First-principles data

HfRuRhIn (P-43m), +1.5% biaxial strain in the (111) plane | HSE06 | computed energy gap: 0.00 eV
VCo2 (Immm), on the lattice of VPt2 | PBEsol+SOC (remark: doubtful) | computed energy gap: 0.00 eV
ordered Cd$_{0.25}$Hg$_{0.25}$Zn$_{0.5}$S (P1) | HSE06 | computed energy gap: 2.00 eV
HfNb$_{3}$Mo$_{2}$Ge$_{4}$ (Amm2) | r2SCAN | computed energy gap: 0.00 eV
ordered ZnS$_{0.5}$Se$_{0.5}$ (Cm) | HSE06@PBE | computed energy gap: 2.49 eV
In$_{3}$Al$_{3}$P$_{5}$Sb (P3m1), +1.5% (10$\bar{1}$0) biaxial strain | HSE06 | computed energy gap: 0.00 eV
Cu3Ge (I4/mmm) | HSE06 | computed energy gap: 0.00 eV
MnPtPdNi$_{5}$ (P4/mmm) | TM | computed energy gap: 0.00 eV
C6H5BrN2 (P-1) | r²SCAN+D4 | computed energy gap: 2.20 eV
RbLiIrF6 (P312) | r2SCAN (remark: doubtful: the run may have ended in a false, metastable or unconverged electronic or spin state) | computed energy gap: 0.00 eV
InLu$_{5}$N$_{6}$ (C2/m) | PBEsol | computed energy gap: 0.51 eV
CoPd3Au2Sn8 (Pm) | GAM | computed energy gap: 0.00 eV
Mg$_{3}$IrO$_{6}$ (R$\bar{3}$), -1% (0001) biaxial strain | r2SCAN | computed energy gap: 0.00 eV
CoSnO$_{3}$ (R$\bar{3}$), -3% strain along [0001], no Poisson relaxation | PBEsol | computed energy gap: 0.00 eV
Ta2CoCu (I4/mmm) | HSE12 | computed energy gap: 0.00 eV
ZnCN$_{2}$ (R$\bar{3}$m) | WC | computed energy gap: 2.00 eV; vs experimental value: ZnCN2 (I-42d): band gap 4.32 eV (indirect gap)
TiVIr$_{6}$ (P$\bar{6}$m2) | MS1 | computed energy gap: 0.00 eV
D8m W$_{5}$Si$_{3}$, at p = 12 GPa | OFR2 | computed energy gap: 0.00 eV; vs experimental value: W5Si3 (I4/mcm) at ambient pressure: band gap 0 eV (a metal, no gap)
Au$_{6}$InSn$_{2}$ (C2/m), [100], [010] shear strain component = +2.25% | BLYP | computed energy gap: 0.00 eV
Cs4CdZnSi2 (C2/m) | PBEsol | computed energy gap: 0.31 eV
cubic perovskite NaNbO$_{3}$ | HSE06 | computed energy gap: 3.01 eV; vs experimental value: optical gap 3.29 eV (cubic, powder, polymerised gel synthesis, UV-visible absorption)
PdO$_{2}$F (C222$_{1}$) | OFR2 | computed energy gap: 0.00 eV
Sn$_{3}$N$_{4}$ (Pnma) | HSE06 | computed energy gap: 1.46 eV; vs experimental value: Sn3N4 (γ, spinel, Fd-3m): band gap 1.6 eV (direct, approximate)
ZrSiTe, nanosheet | LDA | computed energy gap: 0.00 eV